Calculated properties

1. L12 Mn3Ge, biaxially strained by +1% in the (001) plane: HSE06 hybrid DFT (remark: doubtful) average volume per atom 17.0 Å³/atom
2. Cs4TlI4Cl (I4): HSE06 hybrid DFT average volume per atom 54.4 Å³/atom
3. sinoite (disilicon dinitride oxide), uniaxial strain ∥ [001]: -0.5%: PET-OMat-S (machine-learned potential) average volume per atom 12.1 Å³/atom [experiment: unstrained Si2N2O (Cmc21): volume 11.70 Å³/atom (diffraction)]
4. 15R-zinc monosulfide: r2SCAN+D4 average volume per atom 19.4 Å³/atom [experiment: volume 19.85 Å³/atom (15-layer polytype, diffraction)]